Ag2CuClBr2 (No. 156) by RPBE+D3 -> atomic volume 21.9 Å³/atom
scandium aluminate (No. 155), (11-20) in-plane biaxial strain of +0.75% by DFT-PBEsol -> atomic volume 10.1 Å³/atom [experiment: unstrained ScAlO3 (Pnma): volume = 9.30 Å³/atom (293 K, diffraction)]
TaSi3C4 (No. 156) by GFN1-xTB (tight binding) -> atomic volume 11.9 Å³/atom
Na3VAs2Cl2 (No. 42), external pressure of 1 GPa by DFT-PBE -> atomic volume 24.1 Å³/atom
collapsed tetragonal Ca122 by TPSS -> atomic volume 16.2 Å³/atom
AgNi (P3m1) by DFT-PBEsol -> atomic volume 13.7 Å³/atom
SiGe (No. 156) by GFN1-xTB (tight binding) -> atomic volume 23.1 Å³/atom
YHf2Zr (P-6m2) by vdW-DF-C09 -> atomic volume 23.5 Å³/atom
NaCoCl3 (No. 63), (001) in-plane biaxial strain of +1.6% by DFT-PBEsol -> atomic volume 19.6 Å³/atom
indium arsenide (No. 216), external pressure of 3 GPa by PBE+D3(BJ) -> atomic volume 27.3 Å³/atom [experiment: InAs (F-43m) at ambient pressure: volume = 27.79 Å³/atom (diffraction)]
Ti5SiN8 (I-4), +2% uniaxial strain along [100] by GFN1-xTB (tight binding) -> atomic volume 10.6 Å³/atom
TiNb3O8 (No. 71) by DFT (LDA) -> atomic volume 11.2 Å³/atom